formula & symmetry & case & experimental value & method & remark & result \\
\hline
SiP$_2$O$_7$ & P6$_3$/m, no. 176 & (0001) biaxial strain, ε = +2% & - & HSE06@PBE & - & theoretical smallest direct gap 7.950 eV \\
C$_2$H$_6$Zn & P2$_1$/c, no. 14 & - & - & r2SCAN+D3(BJ) & - & theoretical smallest direct gap 4.866 eV \\
Zr3GeO8 & I-42m & +1.6% uniaxial strain along [001] & - & PBE0 & - & theoretical smallest direct gap 6.769 eV \\
H$_2$Pb$_2$O$_3$ & P$\bar{3}$m1, no. 164 & - & - & MS-B86bl & - & theoretical smallest direct gap 1.304 eV \\
Rb$_2$PdF$_3$Cl & Amm2, no. 38 & fixed K$_2$PdF$_3$Cl cell & - & DD-r2SCANH & - & theoretical smallest direct gap 5.556 eV \\
ZrMo$_2$O$_8$ & P$\bar{3}$m1, no. 164 & uniaxial ε_[1$\bar{1}$00] = +2%, ε$_⊥$ = 0 & - & HSE06+D3 & - & theoretical smallest direct gap 4.757 eV; energy relative to the unstrained cell 2.009 meV/atom; uniaxial stress, positive in tension 2.335 GPa \\
Al$_7$Sb$_5$As$_2$ & R3m, no. 160 & (0001) biaxial strain, ε = -2% & - & TASK & - & theoretical smallest direct gap 1.771 eV \\
hexagonal BaF$_2$ & - & under 16 GPa & BaF2 (fluorite, Fm-3m) at ambient pressure: smallest direct gap 11.0 eV (single crystal, Γ15-Γ1 interband transition, above exciton peak, reflection spectra) & r2SCAN & - & theoretical smallest direct gap 6.638 eV \\
cubic LaInO$_3$ & - & - & - & HLE17 & doubtful & theoretical smallest direct gap 0.968 eV \\
ordered Cu$_2$HgSi$_{0.5}$Ge$_{0.5}$S$_2$Se$_2$ & P1, no. 1 & under 4 GPa & - & r2SCAN & - & theoretical smallest direct gap 0.390 eV \\
ScSb$_3$Se$_4$Te$_2$ & - & freestanding sheet, uniaxial strain ε$_{yy}$ = +3%, y in-plane and ⊥ shortest lattice vector & - & HSE06 & - & theoretical smallest direct gap 1.717 eV \\
Tl$_2$Te & P$\bar{3}$m1, no. 164 & (0001) biaxial strain, ε = +3% & - & HSE06 & - & theoretical smallest direct gap 1.201 eV; energy relative to the unstrained cell 5.825 meV/atom; mean in-plane stress, positive in tension 0.767 GPa \\
GaI$_2$ & Cm, no. 8 & - & - & DSH & - & theoretical smallest direct gap 3.821 eV \\
ordered La$_2$Si$_{0.5}$Ge$_{0.5}$Br$_2$ & P2/m, no. 10 & shear strain of +2.4% between the [100] and [010] directions & - & B1WC & - & theoretical smallest direct gap 0.916 eV \\
ordered GaP$_{0.875}$Sb$_{0.125}$ & I$\bar{4}$2m, no. 121 & (001) biaxial strain, ε = +1.6% & - & r2SCANh & - & theoretical smallest direct gap 1.847 eV \\
BaSiOSe$_2$ & P2$_1$2$_1$2$_1$, no. 19 & fixed SrSiOSe$_2$ cell & - & HSE06 & - & theoretical smallest direct gap 3.879 eV; shear modulus (Hill average) 18.53 GPa; Young's modulus (Hill average) 47.95 GPa; Poisson's ratio (Hill average) 0.294; longitudinal speed of sound in a polycrystal 3.688 km/s; transverse speed of sound in a polycrystal 1.993 km/s \\
C$_{16}$H$_{22}$O$_8$ & P$\bar{1}$, no. 2 & - & - & evGW@r2SCAN & - & theoretical smallest direct gap 6.346 eV \\
Xe & Im$\bar{3}$m, no. 229 & shear strain of +3.6% between the [001] and [110] directions & unstrained Xe (Fm-3m): band gap 9.28 eV (experimental value quoted from Haensel et al.) & MGGAC & - & theoretical smallest direct gap 8.119 eV \\
Mg3N2 & P-3m1 & - & Mg3N2 (Ia-3): band gap 2.8 eV & HSE12s & - & theoretical smallest direct gap 2.985 eV; median energy of the optical transitions 7.936 eV \\
BeTe & P-3m1 & - & BeTe (zinc blende, F-43m): smallest direct gap 4.1 eV (300 K, optical reflection) & M06-SX & - & theoretical smallest direct gap 3.799 eV; hole mass (harmonic mean over directions) 0.341 m_e \\
GaBiV$_2$O$_8$ & P$\bar{1}$, no. 2 & - & - & LDA & - & theoretical smallest direct gap 1.853 eV \\
Cd2OTe & I-42d & +0.75% biaxial strain in the (100) plane & - & EV93 & - & theoretical smallest direct gap 0.237 eV \\
H$_4$GeNI$_3$ & R3, no. 146 & - & - & r2SCAN+rVV10 & doubtful: it relaxed to a cell whose proportions differ from the given one's by over 8% & theoretical smallest direct gap 0.924 eV \\
AgInS2 & Pna21 & - & band gap 1.94 eV (powder, diffuse reflectance) & r2SCAN & - & theoretical smallest direct gap 0.958 eV \\